Calculated properties

Q: What does GGA-PBE give for MnGa4 in Im-3m (+1.5% uniaxial strain along [111])?
A: The max. atomic spin moment ms is 1.238 μB, the strain energy per atom is 1.708 meV atom⁻¹ and the uniaxial normal stress (compression negative) is 2.137 GPa.
Experiment gives unstrained MnGa4 (cubic PtHg4 type, Im-3m) an ordered moment of 0.8 μB (for Mn, 1.5 K, neutron powder diffraction).

Q: What does GGA-PBE give for AuCuO₂ in R3̄m, rhombohedral?
A: The average DOS within approximately ±0.2 eV of the Fermi level is 0.507 states/eV per atom and the average Fermi velocity is 3.131 10⁵ m/s.

Q: What does SevenNet-l3i5 (machine-learned potential) give for ordered Hf₀.₂₅Zr₀.₃₇₅Ti₀.₃₇₅N in P2/m, monoclinic?
A: The lowest Γ-point phonon frequency excluding acoustic modes (imaginary reported as negative) is 89.44 cm-1.

Task: estimate the DFT-LDA result for Mg3ZnO4 in Pm-3m (+2% biaxial strain in the (001) plane, other dimensions held).
Answer: calculated smallest direct gap 2.751 eV

Q: What does GGA-PBEsol give for Al₂F₈KTl in Cmmm, orthorhombic?
A: The E_form is -3.13 eV atom⁻¹.

Task: estimate the HSE06@PBE result for Cl₈HgLi₆ in Fm3̄m, cubic.
Answer: calculated energy gap 3.84 eV

Q: What does DFT-LDA give for ordered Zr₀.₅Hf₀.₅S₂ in P6̄m2, hexagonal (remark: doubtful)?
A: The average DOS within approximately ±0.2 eV of the Fermi level is 0.211 states/eV per atom.

Q: What does GGA-PBE give for a two-dimensional crystal of NbSeTe?
A: The average DOS within approximately ±0.2 eV of the Fermi level is 0.694 states/eV per atom.

Task: estimate the PBEsol+D3 result for wurtzite AlN in P6₃mc, hexagonal (+0.8% uniaxial deformation along [0001]).
Answer: calculated smallest direct gap 4.329 eV
When unstrained AlN (P63mc) is measured, the band gap is 6.1 eV.

Task: estimate the r²SCAN result for Al₂Ga₂O₈Si in C2/m, monoclinic.
Answer: static k value 9.7

Task: estimate the DFT-LDA result for C₂SiTi in P3m1, trigonal.
Answer: E_form -0.10 eV atom⁻¹

Task: estimate the GW (G₀W₀@PBE) result for ordered Mg₀.₅Zn₀.₅O in P4/mmm, tetragonal (biaxial ε∥ = -3%, (001) plane).
Answer: calculated energy gap 3.37 eV
When Mg0.5Zn0.5O (alloy, P63mc) is measured, the band gap is 4.5 eV (film).

Task: estimate the HSE06@PBE result for Al₂Te₃ in R3, rhombohedral.
Answer: calculated smallest direct gap 1.490 eV
Experiment gives Al2Te3 (wurtzite, P63mc) an optical gap of 2.2 eV (300 K).

Task: estimate the GGA-PBE result for CoSi₄Ti₂Zr in Pmm2, orthorhombic (remark: doubtful: it includes the strain energy of another functional's geometry).
Answer: E_form -0.45 eV atom⁻¹

Q: What does GGA-PBEsol give for ScY2Al2N5 in R3m (on the lattice of ScIn2Al2N5) (remark: doubtful)?
A: The directionally averaged hole effective mass (harmonic mean) is 2.612 mₑ.

Q: What does HSE06@PBE give for ordered Cd₀.₅Zn₀.₅Al₂O₄ in Cm, monoclinic (shear strain of +3.38% between the [010] and [100] directions)?
A: The calculated energy gap is 3.70 eV.